Simulation summary

* wurtzite InP (#186), biaxially strained by -3% in the (11-20) plane: PBEsol lattice constant a 4.081 Å, lattice constant c 6.599 Å, density 4.952 g/cm³, mean distance to the nearest neighbour 2.505 Å, shortest distance from P to its first shell of neighbours 2.505 Å, longest distance from P to its first shell of neighbours 2.526 Å [expt.: InP (P63mc): a = 4.142, c = 6.801 Å (nanostructure, X-ray diffraction); unstrained InP (F-43m): density = 4.787 g/cm³ (300 K)]
* CoCu (P2/m): PBEsol lattice constant a 4.393 Å, lattice constant b 2.444 Å, lattice constant c 8.201 Å, density 9.353 g/cm³, mean distance to the nearest neighbour 2.427 Å, β of the conventional cell 98.90 °
* thortveitite (Sc2Si2O7) (#12), biaxially strained by +2% in the (001) plane: PBEsol lattice constant a 6.616 Å, lattice constant b 8.672 Å, lattice constant c 4.619 Å, density 3.323 g/cm³, mean distance to the nearest neighbour 1.722 Å, shortest distance from Si to its first shell of neighbours 1.626 Å [expt.: Sc2Si2O7 (C2/m): a = 6.503, b = 8.498, c = 4.682 Å (structure refinement, on the paper's own axes); unstrained Sc2Si2O7 (C2/m): density = 3.39 g/cm³]
* CoNiO2 (#166): PBE lattice constant a 2.910 Å, lattice constant c 15.20 Å, density 6.688 g/cm³, mean distance to the nearest neighbour 2.096 Å